Calculated properties

In experiments on PrNi5 (P6/mmm), the formation enthalpy is -160.6 kJ/mol, or -0.2774 eV/atom (CaCu5 type). With r2SCAN+rVV10, we obtain for PrNi<sub>5</sub> [P6/mmm] a formation energy of -0.2 eV/atom.
Calculations on ilmenite sodium bismuthate(V) with revPBE+D3 yield a formation energy of -1.2 eV/atom.
Experimentally, FeSb2S4 (Pnma) has a formation enthalpy of -256.2 kJ/mol (298.15 K, critical compilation of equilibrium and calorimetric data). With HSE06+D3, we obtain for berthierite (FeSb<sub>2</sub>S<sub>4</sub>) [Pnma] (remark: D3 may have made this false) a formation energy of -0.5 eV/atom.
In experiments on CuI (F-43m), the formation enthalpy is -67.8 kJ/mol, or -0.351 eV/atom (marshite, 298 K). With SCAN, we obtain for gamma-cuprous iodide [F-43m] a formation energy of -0.1 eV/atom.
In the lab, RbH (Fm-3m) shows a formation enthalpy of -52.3 kJ/mol, or -0.271 eV/atom (single crystal, 298 K). Calculations on NaCl-type rubidium hydride with r²SCAN yield a formation energy of -0.3 eV/atom.
Experiment gives NbCr2 (Fd-3m) a formation enthalpy of -5 kcal/mol (298 K). With LAK, we obtain for C15 NbCr<sub>2</sub> a formation energy of 0.2 eV/atom.
Measurements on Ni2TiSn (Fm-3m) find a formation enthalpy of -0.485 eV/atom (298 K, direct reaction calorimetry). With PET-OMATPES (a learned potential that was trained on r2SCAN), at its own relaxed structure and not DFT's, we obtain for Ni<sub>2</sub>TiSn [Fm-3m] a formation energy of -0.4 eV/atom.
In the lab, InCl3 (C2/m) shows a formation enthalpy of -128.4 kcal/mol (298 K). Calculations on indium trichloride [C2/m] with revTPSS yield a formation energy of -1.2 eV/atom.